First-principles data

Q: What does DD-r²SCANH give for an Al-for-B substitution in Ga3BP4 (Amm2, No. 38) (1 in 4)?
A: The calculated largest gap near EF is 1.897 eV and the calculated HOMO-LUMO energy gap ΔEHL is 1.897 eV.

Task: estimate the r²SCAN result for the (10-10) intermetallic MgYAl4 surface (P-3m1, No. 164) (14.3 Å film).
Answer: density of states within about 0.2 eV of the Fermi energy 0.489 states/eV per atom

Q: What does r²SCAN+SOC give for the (010) surface of K2AgVS4 (potassium silver vanadium sulfide) (Fddd, No. 70) (16.1 Å film) (remark: doubtful: it includes the strain energy of another functional's geometry)?
A: The E_surf is 0.26 J/m2.

Task: estimate the HSE result for In2GaAl3As6 (indium gallium aluminum arsenide) (P1, No. 1).
Answer: calculated largest gap near EF 1.493 eV and calculated HOMO-LUMO energy gap ΔEHL 1.493 eV

Task: estimate the HSE result for the (11-20) surface of CsMnVCl6 (cesium manganese vanadium chloride) (P312, No. 149) (9.5 Å film).
Answer: magnetization M 0.78 μB per atom

Task: estimate the LDA result for a neutral Sb interstitial in paraelectric SbSI (24-atom cell, from the pure elements) (remark: doubtful: it includes the strain energy of another functional's geometry).
Answer: formation energy E_f 2.05 eV

Q: What does HSE03 give for Cd6TeSe5 (P1, No. 1) (remark: doubtful: it includes the strain energy of another functional's geometry)?
A: The ΔE_mix vs. P3121 CdTe and P3121 CdSe is 8.854 meV per atom.

Measurements on CdI2 (P-3m1) find a band gap of 3.48 eV (an indirect gap, at 77 K, by optical absorption, on a single crystal).
Q: What does HSE06+D3 give for 16H polytype of CdI2 (P63mc, No. 186)?
A: The calculated electronic band gap is 3.28 eV.